First-principles data

Formula	Symmetry	Theory	Result	experiment
SOCl2	P-1	rev-vdW-DF2	crystal density 2.06 g/cm^3	-
NiMgNaH6	F-43m	r2SCAN	contribution of hydrogen s orbitals to the density of states at the Fermi level 0.106 per eV per atom of any kind	-
Pt3Fe5	Cmmm	r2SCAN	E_form -0.24 eV per atom	-
Gd5O4(SeO3)2Br3	C2/m	r2SCAN	computed E_gap 3.96 eV	-
RuAlO4	C2/m	r2SCAN+rVV10	crystal density 5.51 g/cm^3; energy above the lowest-energy combination of other phases 26 meV/atom; atomization energy per atom 5.65 eV per atom	-
SrSi2	P63/mmc	r2SCAN	average volume per atom 23.1 Å3/atom	SrSi2 (P4332): volume 23.04 Å³/atom (diffraction)
NiCrP4	P21212	r2SCAN	E_form -0.37 eV per atom	-
Os7Lu4Ge6	Im-3m	r2SCAN	average volume per atom 16.5 Å3/atom	-